First-principles data

Crystal & Space group & System & lab value & Method & Remark & Result \\
\hline
Pt4S3Se5 & P3m1 & -1.6% (0001) biaxial strain & - & PBE+D3(BJ) & - & calculated band gap 0.00 eV \\
ZnSn2CdO4 & P4mm & - & - & GGA-PBEsol & - & hole mass (harmonic mean over directions) 0.499 m_e \\
zirconium titanate & I-4m2 & +3% (001) biaxial strain & unstrained ZrTiO4 (alloy, Pbcn): highest zone-centre phonon 799 cm⁻¹ (Raman spectroscopy) & GGA-PBE & without LO-TO splitting & highest zone-center phonon frequency 572 cm⁻¹ \\
TiZrC2 & P4/mmm & - & - & GGA-PBEsol & without LO-TO splitting & highest zone-center phonon frequency 639 cm⁻¹ \\
SbGa2PAs2 & Imm2 & - & - & MS2 & doubtful: it includes the strain energy of another functional's geometry & formation energy 0.04 eV per atom \\
Hg4S3Se & C2/m & - & - & GGA-PBE & - & density of states within about 0.2 eV of the Fermi level 0.452 states/eV per atom \\
Ba2ZrTiO6 & Pmm2 & - & - & rigid-ion Morse (force field) & doubtful & volume 13.9 Å³ per atom \\
VSnS4 & P3m1 & -2.25% biaxial strain in the (0001) plane, other dimensions held & - & HSE06 & - & net magnetic moment 0.17 μB per atom \\
NbReSi4 & C2/m & +0.8% (001) biaxial strain & - & PET-OMAD-S (machine-learned potential) & - & volume 13.7 Å³ per atom \\
Zn2SSe & P3m1 & +2% [11-20] uniaxial strain & - & GGA-PBE & - & mean transverse strain -0.570 % \\
Tl2Ga2SeTe3 & Fmm2 & +1.5% [100] uniaxial strain & - & HSE06@PBE & - & calculated smallest direct gap 0.652 eV \\
cubic K3Bi & Fm-3m & -1% uniaxial strain along [110] & - & rev-vdW-DF2 & without LO-TO splitting & highest zone-center phonon frequency 114 cm⁻¹ \\
SnMgO2 & P4mm & - & - & PBE+D3(BJ) & doubtful & hole mass (harmonic mean over directions) 1.643 m_e \\
Si2CGe & R3m & +4.5% (0001) biaxial strain & - & GGA-PBE & - & volume 17.5 Å³ per atom \\
Zr3Mo2N5 & R-3m & - & - & GGA-PBEsol & - & formation energy -1.30 eV per atom \\
LiZn2O3 & C2/c & - & - & r²SCAN & doubtful & density of states within about 0.4 eV of the Fermi level 0.577 states/eV per atom \\